1. orthorhombic ordered Ge0.25Sn0.625Si0.125 (space group No. 35), -3% biaxial strain in the (001) plane: GGA-PBEsol volume 30.5 Å^3/atom
2. monoclinic HfZr2N (space group No. 5), +1% uniaxial strain along [100]: DFT-LDA N(E) within ~0.2 eV of EF 0.624 states/eV per atom
3. orthorhombic NbTiMo4 (space group No. 65): SevenNet-l3i5 (machine-learned potential) lowest ω_opt(Γ) (< 0 if imaginary) 125.1 cm⁻¹
4. tetragonal CaMgGa3 (space group No. 119): PET-MAD-S 1.6 (machine-learned potential) ΔHf -0.44 eV/atom
5. tetragonal VGaCo2 (space group No. 123): HSE N(E) within ~0.2 eV of EF 0.327 states/eV per atom, spin polarization near the Fermi level 57.90 %, largest atomic spin magnetic moment 1.446 Bohr magnetons
6. trigonal NaSnAs (space group No. 156): vdW-DF theoretical minimum vertical band gap 0.434 eV [experimental value: NaSnAs (P63mc): smallest direct gap 0.76 eV (powder, diffuse reflectance)]
7. cubic ScCdAu4 (space group No. 216): mBEEF N(E) within ~0.2 eV of EF 0.543 states/eV per atom
8. hexagonal Ta3Nb2CN4 (space group No. 187): r²SCAN phonon-induced electrical resistivity parallel to the basal plane at 300 K 15.49 μΩ cm, c-axis electron-phonon resistivity at 300 K 212.2 μΩ cm, EPC constant λ 0.222, electron MFP at 300 K 10.42 nm
9. tetragonal CaScTaPt2 (space group No. 119): GGA-PBEsol ΔHf -0.70 eV/atom
10. FeAu7 (space group Fm-3m): DFT-LDA (remark: not the ground state) total magnetic moment per atom 0.37 Bohr magnetons per atom
11. rhombohedral GeBi2Te4 (space group No. 166), -1.5% uniaxial strain along [0001]: r2SCAN+rVV10 length of lattice vector a 4.348 Å, c 41.34 Å, density 7.367 g/cm^3, mean nearest-neighbour (NN) spacing 3.027 Å, shortest Bi–neighbor distance in the first coordination shell 3.050 Å, first-shell Bi bond distance (max.) 3.255 Å [experimental value: unstrained GeBi2Te4 (R-3m): a = 4.318, c = 41.217 Å (300 K, powder XRD); unstrained GeBi2Te4 (trigonal, R-3m): density 7.512 g/cm³ (X-ray density)]
12. tetragonal TiPtCu2 (space group No. 123): GGA-PBEsol elastic constant C13 155.7 GPa, elastic constant C33 206.7 GPa, elastic constant C44 43.39 GPa, direction-averaged Drude plasma frequency 4.572 eV, ab-plane unscreened plasma frequency 4.849 eV, ħω_p,c 3.958 eV